Simulation summary

Crystal & Space group & System & Theory & Remark & Result & experiment \\
\hline
orthorhombic GdInO$_3$ & - & - & DFT-r2SCAN & the magnetic order is undecided & maximum local magnetic moment 6.85 μ_B; μ_0M_s 0.00 T; energy by which FM order is favored over the best competing order -1 meV per magnetic atom & - \\
CaTa3NbO11 & P6322 & - & DFT-r2SCAN & - & volume per atom 12.9 Å3/atom & - \\
SrGe4O9 & P321 & neutral O vacancy, O-rich & DFT-r2SCAN & - & formation energy E$_f$ 3.22 eV & - \\
Sr3Al2O6 & R-3 & - & DFT-r2SCAN & - & ΔE$_f$ -3.18 eV per atom & Sr3Al2O6 (Pa-3): formation enthalpy = -844.79 kcal/mol, or -3.3303 eV/atom (298 K) \\
Zn2Ti3O8 & P63mc & - & DFT-HSE06 & - & electron Fermi-surface complexity factor calculated with the HSE06 hybrid functional 4.5; HSE06 electron effective mass along the lightest direction 1.76 m_e; smallest HSE06-calculated vertical energy difference between the electron band and the next band near the CB edge 0.00 eV; assured HSE06 conduction-band complexity factor 4.4; assured conduction-band density of states effective mass at the HSE06 level 6.23 m_e; minimum vertical separation between the two lowest conduction bands near the CBM (HSE06, up to 5 eV) 0.00 eV & - \\
Hf$_6$InN & R$\bar{3}$ & (21$\bar{3}$1) face & DFT-r2SCAN & - & WF 4.31 eV & - \\
BaMn$_2$O$_3$ & Immm & - & DFT-r2SCAN & - & maximum local magnetic moment 3.91 μ_B; μ_0M_s 0.00 T; energy by which FM order is favored over the best competing order -130 meV per magnetic atom & ordered moment = 4.7 μB (for Mn, roughly, at 3 K, by neutron diffraction, on a powder) \\
Ho$_2$Ni$_3$Ir & R$\bar{3}$m & - & DFT-r2SCAN & 4f moments left out & magnetization M 0.00 Bohr magnetons per atom & - \\
PrCrThN$_3$ & Imm2 & - & r²SCAN+rVV10 & 4f moments left out & magnetization M 0.00 Bohr magnetons per atom & - \\
La$_3$Ni$_4$P$_4$O$_2$ & I4/mmm & - & DFT-PBEsol & - & K$_0$ 114 GPa & - \\
C$_6$H$_5$N$_3$ & P2$_1$/m & - & DFT-HSE06 & - & calculated minimum direct band gap 3.92 eV & - \\
Ba$_2$Bi$_2$O$_5$ & P2$_1$/c & - & DFT-HSE06 & - & calculated VBM–CBM gap 2.93 eV & - \\
Hg$_3$BeSe$_4$ & P$\bar{4}$3m & - & DFT-HSE06 & - & calculated minimum direct band gap 0.89 eV; calculated E$_{gap}$ with SO coupling 0.77 eV & - \\
AlAsO$_4$ & I$\bar{4}$ & (101) face & DFT-r2SCAN & may be polar & E$_{surf}$ 1.26 J m⁻² & - \\
Ni3Sn-type Mn$_3$Sn & - & - & DFT-r2SCAN & - & ΔE$_f$ -0.04 eV per atom & - \\
TiWAl$_6$ & P4/mmm & (110) face & DFT-r2SCAN & - & E$_{surf}$ 1.80 J m⁻² & - \\
Tl2SnAs2O6 & R-3m & - & r²SCAN+rVV10 & - & mass density 7.31 g/cm3; decomposition energy (negative if stable) 0 meV atom⁻¹; cohesive energy of the solid 4.24 eV per atom & - \\
In$_2$SiSe & I$\bar{4}$2d & (110) face & DFT-r2SCAN & - & E$_{surf}$ 0.56 J m⁻² & - \\
Sr7PdSn8F48 & Fm-3m & - & r²SCAN0 & - & ΔE$_f$ -3.26 eV per atom & - \\
Bi4As2Se3 & P-3m1 & - & DFT-r2SCAN & - & ε$_∞$ (r2SCAN) 32.10 & - \\
Sc$_2$Ir$_{12}$Ge$_7$ & P$\bar{6}$ & - & DFT-r2SCAN & - & ΔE$_f$ -0.44 eV per atom & - \\
FeSi2 & Cmce & (101) surface, no spin & DFT-r2SCAN & - & E$_{surf}$ 1.95 J m⁻² & - \\
chalcopyrite CuAlTe$_2$ & - & (110) face & r²SCAN+rVV10 & - & E$_{surf}$ 0.52 J m⁻² & - \\
La$_6$CoIn$_2$ & C2/m & (20$\bar{1}$) face & DFT-r2SCAN & on (20−1), with the saddle 0.17 eV below the gas & r2SCAN activation energy for H$_2$ dissociation from the gas phase 0 eV & - \\